First-principles data

NaCl-type silver(I) chloride, +2.4% (111) biaxial strain, out-of-plane dimension fixed / PBEsol (remark: without LO-TO splitting) / highest zone-center phonon 96 cm⁻¹; vs measured: unstrained AgCl (Fm-3m): highest zone-centre phonon = 119 cm⁻¹ (25 K, far-infrared reflection)
MoSeTe, ultrathin sheet, biaxially strained in plane by +2% / PBE (remark: without LO-TO splitting) / highest zone-center phonon 307 cm⁻¹
Ta2AsP in P-6m2 / PBE (remark: without LO-TO splitting) / highest zone-center phonon 366 cm⁻¹
BrCl3Li4 in Cmmm / revPBE (remark: without LO-TO splitting) / highest zone-center phonon 378 cm⁻¹
NaOTl in P63mc, under biaxial strain of +1% in the (0001) plane / PBEsol (remark: without LO-TO splitting) / highest zone-center phonon 412 cm⁻¹
AgPb in Pm-3m / r2SCAN (remark: without LO-TO splitting) / highest zone-center phonon 71 cm⁻¹
C3Si2 in I-4m2, under uniaxial strain of -1.2% in the [001] direction / PBEsol (remark: without LO-TO splitting) / highest zone-center phonon 1016 cm⁻¹
CdMg2Se4Zn in P4/mmm / SevenNet-l3i5 (machine-learned potential) (remark: without LO-TO splitting) / highest zone-center phonon 184 cm⁻¹
tetragonal strontium magnesium tungstate / PBE (remark: without LO-TO splitting) / highest zone-center phonon 811 cm⁻¹; vs measured: highest zone-centre phonon = 857 cm⁻¹ (powder, Raman)
FeNi3S8 in R-3 / MACE-MPA-0 (machine-learned potential) (remark: without LO-TO splitting) / highest zone-center phonon 387 cm⁻¹
hexagonal lanthanum(III) oxide, under biaxial strain of +1% in the (0001) plane / PBE (remark: without LO-TO splitting) / highest zone-center phonon 425 cm⁻¹; vs measured: unstrained La2O3 (P-3m1): highest zone-centre phonon = 408 cm⁻¹ (single crystal, Raman spectroscopy)
sodium molybdate (Na2MoO4) in Fd-3m, under uniaxial strain of -1% in the [001] direction / PBEsol (remark: without LO-TO splitting) / highest zone-center phonon 897 cm⁻¹; vs measured: unstrained Na2MoO4 (cubic spinel, Fd-3m): highest zone-centre phonon = 888 cm⁻¹ (powder, 300 K, Raman spectroscopy)
O6Pb2SnTi in Pmm2 / PBEsol (remark: without LO-TO splitting) / highest zone-center phonon 719 cm⁻¹
AlSnSr in P-6m2 / PET-OMat-S (machine-learned potential) (remark: without LO-TO splitting) / highest zone-center phonon 323 cm⁻¹
La2GaAlS6 in C2/m / MACE-MPA-0 (machine-learned potential) (remark: without LO-TO splitting) / highest zone-center phonon 334 cm⁻¹
tetragonal zirconium oxide, under uniaxial strain of +1% in the [110] direction / PBE (remark: without LO-TO splitting) / highest zone-center phonon 612 cm⁻¹; vs measured: unstrained ZrO2 (tetragonal, P42/nmc): highest zone-centre phonon = 648 cm⁻¹ (powder, Raman spectroscopy)